{"compound": "3C-SiC(110) surface", "space_group": "No. 216", "system": "film thickness: 15.5 Å, termination: H", "method": "DFT (PBE)", "electron affinity (EA) [eV]": 3.37}
{"compound": "ordered Hf0.5Zr0.5O2(010) surface", "space_group": "No. 11", "system": "7.2 Å thick", "method": "DFT (PBE)", "electron affinity (EA) [eV]": 2.33}
{"compound": "PbZrBr6", "space_group": "No. 149", "system": "2D sheet, 3-layer", "method": "rev-vdW-DF2", "electron affinity (EA) [eV]": 4.45}
{"compound": "beta-ZrNI", "system": "2D sheet, 2-layer", "method": "r²SCAN+rVV10", "electron affinity (EA) [eV]": 4.44}
{"compound": "galena (PbS)", "space_group": "No. 225", "system": "(001) surface plane, 15.1 Å thick", "method": "r²SCAN+rVV10", "electron affinity (EA) [eV]": 3.39, "experiment": "PbS (Fm-3m): electron affinity = 4.6 eV (300 K)"}
{"compound": "Si3H", "system": "2D sheet, outermost H replaced by F", "method": "vdW-DF2", "electron affinity (EA) [eV]": 5.73}
{"compound": "InSb(001) surface", "space_group": "No. 205", "system": "7.9 Å thick", "method": "DFT (PBE)", "electron affinity (EA) [eV]": 3.91, "experiment": "InSb (F-43m): electron affinity = 4.6 eV"}
{"compound": "Pb3SSeTe(11-20) surface", "space_group": "No. 156", "system": "6.6 Å thick", "method": "DFT (PBE)", "electron affinity (EA) [eV]": 3.93}
{"compound": "Zn2PI", "space_group": "No. 160", "system": "2D sheet, 3-layer", "method": "HSE06+D3(BJ)", "remark": "doubtful", "electron affinity (EA) [eV]": 2.62}
{"compound": "monoclinic Ga2O3(100) surface", "system": "6.0 Å thick", "method": "HSE06@PBE", "electron affinity (EA) [eV]": 4.40, "experiment": "electron affinity = 4 eV (single crystal, (100) face, photoemission spectroscopy)"}
{"compound": "α-KHF2(100) surface", "space_group": "No. 140", "system": "10.9 Å thick", "method": "DFT-LDA", "electron affinity (EA) [eV]": 1.61}
{"compound": "tellurobismuthite (Bi2Te3)", "system": "2D sheet, 1 ML", "method": "DFT-LDA", "electron affinity (EA) [eV]": 4.72, "experiment": "Bi2Te3 (R-3m): electron affinity = 5.2 eV"}
{"compound": "HfS3", "space_group": "No. 11", "system": "2D sheet, 1 ML", "method": "HSE06@PBE", "electron affinity (EA) [eV]": 4.44}
{"compound": "In5P2As2Sb", "space_group": "I-4m2", "system": "(100) surface, 6.4 Å film", "method": "revTPSS", "electron affinity (EA) [eV]": 4.62}
{"compound": "LiZnSb", "space_group": "P63mc", "system": "(11-20) surface, 8.7 Å film", "method": "HSE06@PBE", "electron affinity (EA) [eV]": 3.11}
{"compound": "1T-HfS2", "space_group": "P-3m1", "system": "sheet, 1 layer", "method": "LAK", "electron affinity (EA) [eV]": 4.94}
{"compound": "WSeTe", "space_group": "P63mc", "system": "sheet, 2 layers", "method": "r2SCAN meta-GGA", "remark": "doubtful", "electron affinity (EA) [eV]": 4.68}
{"compound": "TiGeO4(100) surface", "space_group": "No. 31", "system": "7.3 Å thick", "method": "DFT (PBEsol)", "electron affinity (EA) [eV]": 4.48}
{"compound": "skippenite (Bi2Se2Te)", "space_group": "R-3m", "system": "sheet, 1 layer", "method": "HSE06@PBE", "electron affinity (EA) [eV]": 4.49}
{"compound": "GeSe", "system": "sheet", "method": "WC", "electron affinity (EA) [eV]": 3.53}
{"compound": "Bi4PO4Cl(010) surface", "space_group": "No. 12", "system": "3.9 Å thick", "method": "DFT (PBE)", "electron affinity (EA) [eV]": 3.41}
{"compound": "vacancy-ordered double perovskite Cs2ZrI6(111) surface", "system": "13.3 Å thick", "method": "DFT (PBEsol)", "electron affinity (EA) [eV]": 3.79}
{"compound": "Cs2HfS3(010) surface", "space_group": "No. 11", "system": "7.7 Å thick", "method": "DFT (PBE)", "electron affinity (EA) [eV]": 1.73}
{"compound": "ScIn2AlN4", "system": "slab cut parallel to the (010) plane, approximately 8 Å thick, indexed in the unit cell of the ordered structure", "method": "DFT (PBE)", "electron affinity (EA) [eV]": 3.64}